{"compound": "GeSi2", "space_group": "P-3m1", "method": "Tersoff (force field)", "volume [A^3/atom]": 21}
{"compound": "hexagonal Pd3Pt3GeSi2", "space_group": "P-6", "method": "MACE-MPA-0 (machine-learned potential)", "volume [A^3/atom]": 15}
{"compound": "CuPt-ordered InAlP2", "space_group": "R3m", "method": "PBE", "theoretical band-gap energy [eV]": 1.4, "measured": "Al0.5In0.5P (alloy, F-43m): smallest direct gap = 2.69 eV (film, 5 K)"}
{"compound": "MgCdZnO3", "space_group": "Cm", "system": "+1% biaxial strain in the (001) plane", "method": "PBEsol", "total energy per atom referenced to zero strain [meV per atom]": 1.026, "average in-plane normal stress (+ tensile, − compressive) [GPa]": 1.341}
{"compound": "CdSn3Cu2O6", "space_group": "P4mm", "method": "HSE06", "remark": "doubtful", "largest single-site spin moment (m_max) [Bohr magnetons]": 0.627}
{"compound": "Cr3Ru3P2", "space_group": "Pm", "system": "-1% biaxial strain in the (010) plane", "method": "PBEsol", "length of lattice vector a [Å]": 4.792, "lattice parameter b [Å]": 2.844, "unit-cell edge length c [Å]": 7.215, "mass per unit volume [g/cm^3]": 8.801, "mean nearest-neighbour (NN) spacing [Å]": 2.317, "smallest first-neighbour distance of chromium [Å]": 2.249}
{"compound": "tetragonal scandium phosphate (ScPO4)", "space_group": "I-4", "method": "r2SCAN", "volume [A^3/atom]": 22, "measured": "ScPO4 (I41/amd): volume = 10.50 Å³/atom (diffraction)"}
{"compound": "trigonal ScAlN2", "space_group": "P3m1", "system": "-3.6% uniaxial strain parallel to [11-20]", "method": "PBEsol", "theoretical min. direct gap [eV]": 3.041}
{"compound": "tetragonal CoNiCu", "space_group": "I4mm", "method": "PBE", "intraband plasma frequency ωp (E ∥ c) [eV]": 5.763, "product of resistivity and electron mean free path, averaged over directions [10⁻¹⁶ Ω m²]": 6.989, "ρλ perpendicular to the c-axis [10⁻¹⁶ Ω m²]": 6.484, "(ρλ)_c [10⁻¹⁶ Ω m²]": 8.279}
{"compound": "monoclinic WReS4", "space_group": "P21/m", "system": "at 1 GPa", "method": "r2SCAN+D3(BJ)", "volume [A^3/atom]": 18}
{"compound": "HgMnTe2", "space_group": "Cm", "method": "PBE", "largest single-site spin moment (m_max) [Bohr magnetons]": 4.645}
{"compound": "Zr2CN", "space_group": "R-3m", "system": "-1.5% uniaxial strain along [11-20]", "method": "LDA", "density of states within about 0.2 eV of the Fermi energy [states/eV per atom]": 0.251, "average electron speed at the Fermi level [10⁵ m/s]": 8.250}
{"compound": "monoclinic Ga5YN6", "space_group": "Cm", "method": "PBEsol", "mass per unit volume [g/cm^3]": 5.848, "mean nearest-neighbour (NN) spacing [Å]": 1.962, "length of lattice vector a [Å]": 12.01, "lattice parameter b [Å]": 3.276, "unit-cell edge length c [Å]": 7.782, "angle between the a and c axes of the conventional cell [deg]": 104.7}
{"compound": "trigonal NbWC", "space_group": "P3m1", "system": "+1% uniaxial strain parallel to [11-20]", "method": "PET-OMAD-S (machine-learned potential)", "volume [A^3/atom]": 13}
{"compound": "monoclinic Ir2Al9", "space_group": "P21/c", "method": "r2SCAN+rVV10", "theoretical band-gap energy [eV]": 0.0}
{"compound": "trigonal WVN2", "space_group": "P-3m1", "method": "AM05", "density of states within about 0.2 eV of the Fermi energy [states/eV per atom]": 0.481, "average electron speed at the Fermi level [10⁵ m/s]": 5.037}